- CsLi2Sb (space group R-3m, No. 166): GGA-PBEsol heat of formation -0.58 eV/atom
- 2H-Se2W, [11-20] axis strained uniaxially by -0.5%: PBEsol on HSE06 bands + spin-orbit coupling directionally averaged hole mobility at 300 K 425.6 cm2/V·s, hole mobility parallel to the applied stress at 300 K 467.3 cm2/V·s, average hole mobility perpendicular to the stress at 300 K 404.7 cm2/V·s; vs experimental value: Se2W (P63/mmc): hole mobility 80 cm²/(V s) (1e+16 carriers per cm³, 295 K, Hall mobility, Hall coefficient and conductivity)
- C2Zr3 (space group C2/m, No. 12), with the lattice vectors of Ti3C2: r2SCAN meta-GGA average nearest-neighbour interatomic distance 2.152 angstrom, mean distance between the zirconium site and the 4 closest atoms 2.161 angstrom
- SrSc2O4 (space group Fd-3m): GGA-PBEsol lowest optical-branch frequency at the BZ center (negative for an imaginary mode) 150.2 cm-1, mean high-frequency relative permittivity 4.175, n_avg (long-wavelength limit, mean over directions) 2.043, linear birefringence (e-ray index minus o-ray index) 0.000
- BaP2Ta2 (space group I4/mmm, No. 139), with the lattice vectors of BaV2P2: GGA-PBEsol DOS near E_F (about ±0.2 eV) 0.357 states/eV per atom, isotropically averaged Drude plasma energy 4.598 eV, Drude ħω_p (ab-plane component) 5.291 eV, c-axis unscreened plasma energy 2.730 eV, direction-averaged ρλ 16.13 10⁻¹⁶ Ω m², ρ_0λ within the basal plane 13.12 10⁻¹⁶ Ω m²
- BeKSb (space group P-6m2, No. 187): QSGW theoretical E_g (direct) 2.273 eV
- AlAs2Ga2In2Sb3 (space group Cm, No. 8): r2SCAN meta-GGA conduction-band effective mass 0.04 m0
- Ge11Sn3 (space group R3m, No. 160): GGA-PBEsol C33 122.0 GPa, C44 33.34 GPa, Voigt-Reuss-Hill Poisson ratio ν_VRH 0.247, empirically predicted hardness H_V 5.441 GPa, longitudinal sound velocity v_l (polycrystalline) 4.452 km s⁻¹, transverse elastic wave velocity in the polycrystal 2.581 km s⁻¹
- wurtzite ZnO (space group P63mc), +1.6% biaxial strain in the (10-10) plane: r2SCAN meta-GGA average volume per atom 12.0 Å³/atom; vs experimental value: unstrained ZnO (P63mc): volume 11.90 Å³/atom (298 K, diffraction)
- CuIrLaZn (space group R3m, No. 160): GGA-PBEsol crystal density 9.915 g cm⁻³, average nearest-neighbour interatomic distance 2.604 angstrom, unit-cell edge length a 4.291 angstrom, cell length c 14.50 angstrom, mean distance between the lanthanum site and the 14 closest atoms 3.243 angstrom
- rock-salt ScSe (space group Fm-3m), +1% biaxial strain in the (001) plane: HSE06 hybrid DFT average volume per atom 20.4 Å³/atom; vs experimental value: unstrained ScSe (Fm-3m): volume 20.09 Å³/atom (diffraction)
- Co4Si (space group I4/m, No. 87), [001] axis strained by -1.5%, remaining dimensions unchanged: r2SCAN meta-GGA (remark: without LO-TO splitting) highest-frequency Γ mode without LO–TO splitting 333 cm-1
- AlLaNi (space group P-62m, No. 189): GGA-PBEsol theoretical bandgap energy 0.00 eV; vs experimental value: AlLaNi (phase not stated): band gap 0 eV (a metal, no gap)
- K2LiNaS4Zn2 (space group C222, No. 21): DFT-LDA average volume per atom 20.1 Å³/atom
- AlGa2Ta (space group I-4m2, No. 119): SCAN theoretical bandgap energy 0.00 eV
- ZrTiCl6 (space group Fm-3m): PBEsol+DMFT (remark: not the ground state) highest long-lived on-site d-electron moment in the paramagnetic (PM) phase 1.906 Bohr magnetons, max. d-shell μ_inst 2.082 Bohr magnetons
- NbRh2Al3 (space group P4/mmm), +1% biaxial strain in the (001) plane: r²SCAN+rVV10 average volume per atom 14.5 Å³/atom
- Br2Cl4Cs2Mn (space group I4/mmm, No. 139): PET-OMat-S (machine-learned potential) B_0 9 GPa
- Y2ScGaN4 (space group Pmmm), on the lattice of Y2ScInN4: HSE06 hybrid DFT (remark: without LO-TO splitting) highest-frequency Γ mode without LO–TO splitting 619 cm-1
- KNO3 (space group R3m): GGA-PBEsol lowest optical-branch frequency at the BZ center (negative for an imaginary mode) 85.82 cm-1
- TiSn3S6Se2 (space group R-3m): PET-MAD-S 1.6 (machine-learned potential) B_0 46 GPa
- AsLiSr (space group P4/nmm, No. 129): DFT-LDA B_0 48 GPa
- Ge3SiW2 (space group Amm2, No. 38): HSE06 hybrid DFT lowest optical-branch frequency at the BZ center (negative for an imaginary mode) 130.8 cm-1
- S6SeTeZn8 (space group Pm, No. 6): GGA-PBEsol heat of formation -0.73 eV/atom
- NRuTa2 (space group P-6m2, No. 187): DFT-LDA DOS near E_F (about ±0.2 eV) 0.876 states/eV per atom, Fermi velocity averaged over the Fermi surface 3.010 10⁵ m/s
- Cu3Ge (space group Pm-3m): r2SCAN meta-GGA unit-cell edge length a 3.673 angstrom, crystal density 8.819 g cm⁻³, average nearest-neighbour interatomic distance 2.597 angstrom, shortest interatomic distance involving Cu 2.597 angstrom
- C3S2 (space group Cmce, No. 64), at 2 GPa: PET-OMAD-S+D3(BJ) (machine-learned potential) (remark: doubtful: it relaxed to a cell whose proportions differ from the given one's by over 8%) average volume per atom 15.8 Å³/atom
- YPdAgGe2 (space group I-4m2): HSE06 hybrid DFT theoretical bandgap energy 0.00 eV
- Al4AsP2Sb (space group Pmm2, No. 25), at 1 GPa: optB88-vdW theoretical bandgap energy 0.63 eV
- Ag2Al3Cu (space group Pm, No. 6): BEEF-vdW average volume per atom 16.2 Å³/atom
- Al2CaPt3 (space group P6/mmm, No. 191): HSE06 hybrid DFT (remark: doubtful: it includes the strain energy of another functional's geometry) heat of formation -1.18 eV/atom
- InN4Sc2Y (space group Pmm2, No. 25), (010) plane strained biaxially by -1%: GGA-PBEsol E_strained − E_unstrained 3.218 meV per atom, average of the two in-plane principal stresses (tension taken as positive) -4.099 GPa